First-principles data

| Crystal | Space group | System | Functional | Remark | Volume [Å³/atom] | experiment |
|---|---|---|---|---|---|---|
| monoclinic Ag2CdSiSe2Te2 | C2 | - | HSE06 | - | 29 | - |
| monoclinic Ag2CaI4 | C2/m | - | PET-OMAD-S (machine-learned potential) | - | 35 | - |
| Mg2ZnHgTe4 | Pmm2 | - | HSE06 | - | 33 | - |
| orthorhombic Rh5Ni | Cmmm | - | r²SCAN | - | 13 | - |
| B2 CoGa | Pm-3m | biaxial ε∥ = +1.5%, (111) plane | OFR2 | - | 12 | unstrained CoGa (Pm-3m): volume 11.92 Å³/atom (diffraction) |
| orthorhombic Si3GeC2 | Cmc2_1 | -0.5% axial strain in the [100] direction | MACE-MPA-0 (machine-learned potential) | - | 13 | - |
| trigonal PtCu2 | P-3m1 | - | PBEsol | - | 13 | - |
| monoclinic C8H18N2O4 | C2/m | at 3 gigapascals | PET-OMat-S+D3(BJ) (machine-learned potential) | - | 7 | C8H18N2O4 (C2/m) at ambient pressure: volume 8.38 Å³/atom (298 K, diffraction) |
| rhombohedral PbZnTe2 | R3m | biaxial ε∥ = -1%, (0001) plane | rVV10 | - | 35 | - |
| tetragonal Ti2Nb3Ru5 | P4/mmm | at 5 gigapascals | PBEsol | - | 15 | - |
| rhombohedral ScInS2 | R3m | - | PET-OMAD-S (machine-learned potential) | - | 22 | - |
| Co3Zn2B2 | Cmmm | - | HSE06 | doubtful: the cell isn't fully relaxed | 10 | - |
| monoclinic Ca2CoNi3 | C2/m | +2.4% axial strain in the [010] direction | r²SCAN | - | 16 | - |
| V6SnSi | Pm-3 | - | r²SCAN | - | 14 | - |
| hexagonal Ti4AuC2As | P-6m2 | - | r²SCAN | - | 14 | - |
| BaPdAs | P-6m2 | - | AM05 | - | 26 | - |
| triclinic C9H4Cl3IO | P-1 | - | r²SCAN+D3(BJ) | - | 15 | volume 15.76 Å³/atom (296 K, diffraction) |
| orthorhombic Sr3Zn6Al3PbGe2 | Fmm2 | - | r²SCAN | - | 21 | - |
| tetragonal Nb3WFe2 | P4/mmm | AFM, alternating (110) planes | r²SCAN | - | 15 | - |
| triclinic H3Se2 | P1 | - | r²SCAN+D3(BJ) | doubtful: two programs disagree under rev-vdW-DF2 | 17 | - |
| Cs2Rb2KCuSb2 | R-3m | - | HSE06 | - | 42 | - |
| cubic Fe6GeO8 | Fm-3m | at 6 gigapascals | AM05 | - | 11 | - |
| monoclinic Ga3B3P2Sb4 | Cm | - | PBEsol | - | 20 | - |
| InAlPAs | P3m1 | - | SevenNet-0 (machine-learned potential) | - | 25 | - |